r²SCAN+rVV10 run on ZrTe in I41md finished: density = 7.55 g/cm³, energy above competing phases = 14 meV/atom, cohesive energy = 5.30 eV/atom, states at Fermi level = 0.05 per eV per atom
r2SCAN meta-GGA run on Mg2Au3TaO6 in C2/m (remark: with spin-orbit coupling) finished: energy above competing phases = 48 meV/atom
r2SCAN meta-GGA run on cubic AcP in Fm-3m, No. 225 finished: electronic permittivity by r2SCAN = 13.57
r2SCAN meta-GGA run on triclinic Sn2(AsO4)(PO4)(OH)2·2H2O in P1, No. 1 finished: bulk modulus = 42 GPa
r2SCAN meta-GGA run on monoclinic LuTi4C2O4 in P2/m, No. 10, interstitial He atom finished: binding energy of one added He atom = -0.57 eV, volume that one added He atom takes up = 2.0 Å³, change of the cell's net moment with one He atom added = 0.00 μB
r2SCAN meta-GGA run on Na4B2O5 in C2/c, (11-1) surface (remark: perhaps lowered by a distortion) finished: surface energy = 0.29 J/m2
r²SCANh run on triclinic TlSb31O48 in P1, No. 1 finished: volume = 17.1 Å³/atom
r²SCAN+rVV10 run on ThSe in I41md finished: volume = 27.0 Å³/atom [expt.: ThSe (Fm-3m): volume 25.19 Å³/atom (diffraction)]
HSE06 hybrid DFT run on tetragonal Cs2Pb2O3 in I41/a, No. 88 finished: calculated least direct gap = 3.32 eV, calculated band gap with spin-orbit coupling = 3.19 eV, density = 4.71 g/cm³, energy above competing phases = 44 meV/atom
r2SCAN meta-GGA run on monoclinic Gd7AlNbV7O32 in Cm, No. 8, (0 1 0) surface plane finished: surface energy = 0.68 J/m2
DD-r²SCANH with spin-orbit coupling run on tetragonal SrPbTe2 in I41/amd, No. 141 finished: excess of the least direct gap over the band gap by DD-r2SCANH = 0.03 eV
r²SCAN+rVV10 run on CsAlTe2 in I4/mcm finished: shear modulus = 13 GPa, Young's modulus = 32 GPa
DFT (PBEsol) run on tetragonal BeAl2C2 in I-42d, No. 122, (1 1 0) surface plane finished: surface energy = 2.12 J/m2
r²SCAN+rVV10 run on trigonal KY2SbTe2 in P-3m1, No. 164 finished: bulk modulus = 40 GPa
r²SCAN+rVV10 run on orthorhombic PoO(TeO3) in Pnma, No. 62 finished: shear modulus = 31 GPa, Young's modulus = 79 GPa
RPBE run on trigonal CoNiAlSi2 in P3m1, No. 156, (11-20) surface plane finished: adsorption energy of H by RPBE = -0.19 eV
r2SCAN meta-GGA run on tetragonal Zn2OSe in I-42d, No. 122, neutral Zn-site vacancy, Zn-rich regime finished: formation energy = 3.10 eV
r2SCAN meta-GGA run on orthorhombic CaGe in Cmcm, No. 63 finished: density = 3.80 g/cm³, energy above competing phases = -48 meV/atom, cohesive energy = 3.74 eV/atom, states at Fermi level = 0.34 per eV per atom
r2SCAN meta-GGA run on CuHg2Ga in I4/mcm finished: volume = 19.9 Å³/atom
HSE06 hybrid DFT run on orthorhombic SrAu2SnSe4 in C2221, No. 20 finished: calculated band gap = 1.28 eV
B3LYP run on triclinic Ba16AcSn15O47F in P1, No. 1 finished: volume = 14.9 Å³/atom
r²SCAN+rVV10 run on trigonal ordered ZrTe0.25Se1.75 in P3m1, No. 156 finished: bulk modulus = 32 GPa
r2SCAN meta-GGA run on cubic TaReIrAl in F-43m, No. 216 finished: formation energy = -0.67 eV/atom
the study of a defect (r²SCAN, against HSE06's band edges) run on SrMg2P2 in P-3m1, Rb on Sr's site finished: defect's formation energy in mid-gap, under the growth that favours it = 0.68 eV
HSE06 hybrid DFT run on orthorhombic ordered In0.2Al0.8N in Pna21, No. 33 finished: volume = 11.2 Å³/atom
r2SCAN meta-GGA run on V2CH2 in C2/m finished: formation energy = -0.29 eV/atom
r2SCAN meta-GGA run on tetragonal LuNiB4 in I4/mmm, No. 139 finished: shear modulus = 138 GPa, Young's modulus = 337 GPa
r2SCAN meta-GGA run on orthorhombic MgNi in Cmcm, No. 63 finished: density = 4.46 g/cm³, energy above competing phases = 211 meV/atom, cohesive energy = 3.12 eV/atom, states at Fermi level = 0.74 per eV per atom
r2SCAN meta-GGA run on tetragonal Ta2Co2AlGe in P-4m2, No. 115, (2 1 0) surface plane finished: surface energy = 2.33 J/m2
r²SCAN+rVV10 run on tetragonal NaLa4Co2Zn2B2 in I4/mmm, No. 139 finished: magnetic moment = 0.00 μB/atom
r²SCAN+rVV10 run on orthorhombic CuInSe2 in Pmc21, No. 26 finished: density = 5.77 g/cm³, energy above competing phases = 8 meV/atom, cohesive energy = 3.57 eV/atom, states at Fermi level = 0.00 per eV per atom [expt.: CuInSe2 (I-42d): cohesive energy 3.239 eV per atom (mass spectrometry); CuInSe2 (chalcopyrite, I-42d): density 5.77 g/cm³]
spin-polarised G0W0@r²SCAN run on MgNiO2 in P4/mmm, start: r²SCAN finished: margin from the conduction edge up to the lowest empty d level by G0W0 from r2SCAN = 0.00 eV